Compound  Space group  System  Method  Remark  Result  expt.
Ce2AsCl2I  P4mm  +1% uniaxial strain along [001]  PET-OMat-S (machine-learned potential)  -  average volume per atom 26.9 Å3/atom  -
Mg2CrTaN4  P2/m, monoclinic  uniaxially strained by +1.5% along [100]  HSE06  -  computed E_g 1.63 eV  -
TaW7  Cmmm  -  AM05  -  average DOS within approximately ±0.2 eV of the Fermi level 0.395 states/eV per atom  -
Ga2B2N3P  P3m1, trigonal  -  r2SCAN+rVV10  -  heat of formation -0.49 eV per atom  -
Au3Al  I4/mcm, tetragonal  -  EAM (force field)  doubtful: it relaxed to a cell whose proportions differ from the given one's by over 8%  average volume per atom 17.0 Å3/atom  -
KHg2PSe4  I222, orthorhombic  -  PBEsol  -  average volume per atom 27.0 Å3/atom  -
Sb4TeSe3Cl4  P3m1, trigonal  -0.8% biaxial strain parallel to (0001)  LDA  -  hole conductivity effective mass (directional harmonic mean) 0.582 m₀; strain energy per atom 0.734 meV atom⁻¹; average of the two in-plane principal stresses (tension taken as positive) -0.551 GPa  -
Cu4Ag2Al9  P-1, triclinic  -  r²SCAN  -  D_calc 5.383 g/cm3; mean NN distance 2.599 Å; cell parameter a 4.722 Å; b-axis length 6.998 Å; c 7.057 Å  -
Pb2FeNbO6  Fm-3m, cubic  -  HSE06  not the ground state  computed E_g 2.53 eV  PbFe0.5Nb0.5O3 (perovskite, Cm): band gap = 2.67 eV (ceramic)
Zr2S3Se  Fmm2, orthorhombic  pressurized to 12 GPa  vdW-DF3-opt2  -  average DOS within approximately ±0.2 eV of the Fermi level 0.424 states/eV per atom  -
CaLaNi2Pb2  P-3m1, trigonal  -  MACE-MPA-0 (machine-learned potential)  without LO-TO splitting  maximum zone-center phonon frequency (no LO-TO splitting) 179 1/cm  -
LaYAl2O6  P-3m1, trigonal  -  PBEsol  -  hole conductivity effective mass (directional harmonic mean) 1.673 m₀; median optical transition energy 9.578 eV  -
Hf3NbC2Si2  P3m1, trigonal  uniaxially strained by +3% along [1-100]  PET-OMat-S (machine-learned potential)  -  average volume per atom 15.4 Å3/atom  -
PbTiP2O8  C2/m  -  MACE-MPA-0 (machine-learned potential)  without LO-TO splitting  maximum zone-center phonon frequency (no LO-TO splitting) 1111 1/cm  -
CSn4  I41/amd, tetragonal  -  vdW-DF3-opt2  doubtful  average DOS within approximately ±0.2 eV of the Fermi level 0.307 states/eV per atom  -
ScB4N5  Imm2, orthorhombic  -  mTASK  doubtful  hole conductivity effective mass (directional harmonic mean) 1.004 m₀  -
La4Au3Li  Pmm2, orthorhombic  -  LDA  doubtful: it includes the strain energy of another functional's geometry  heat of formation -0.55 eV per atom  -
Si3C2  I-4m2, tetragonal  -  OFR2  -  computed E_g 0.00 eV  -
IrCo5Pt2  Amm2  -  PBEsol  -  computed E_g 0.00 eV  -
NaCl-type neptunium monophosphide  -  -  SevenNet-0 (machine-learned potential)  -  bulk elastic modulus 71 GPa  -
Ta2Ag  Fmmm, orthorhombic  -  PET-MAD-S 1.6 (machine-learned potential)  doubtful: it relaxed to a cell whose proportions differ from the given one's by over 8%  average volume per atom 17.7 Å3/atom  -
PtAgIr6  P4/mmm, tetragonal  -  HSE06  -  average DOS within approximately ±0.2 eV of the Fermi level 1.026 states/eV per atom  -
hcp magnesium  P63/mmc, hexagonal  ε_biax = +3% in the (0001) plane, all other strains zero  TPSS  -  mean magnitude of the group velocity on the Fermi surface 10.08 10⁵ m/s; average of the two in-plane principal stresses (tension taken as positive) 2.424 GPa  -
Mg4Ge3Se5Te2  R3m, rhombohedral  -1% biaxial strain parallel to (0001)  PBEsol  -  hole conductivity effective mass (directional harmonic mean) 0.549 m₀; strain energy per atom 1.642 meV atom⁻¹; average of the two in-plane principal stresses (tension taken as positive) -1.157 GPa  -